Within DD-r2SCANH, zircon-type LuVO₄ (I4₁/amd, No. 141) (ε = +2.4% along [001], all other strain components zero) is found to have a computed smallest direct gap of 5.375 eV. In experiments on unstrained LuVO4 (I41/amd), the band gap is 3.87 eV (luminescence excitation spectra).
Within SOGGA11-X, HfS3 (P21/m) (+1.5% uniaxial strain along [010]) is found to have a computed smallest direct gap of 3.829 eV. Experimentally, HfS3 (monoclinic ZrSe3-type, P21/m) has a smallest direct gap of 2.3 eV (nanostructure, UV-vis-NIR absorption).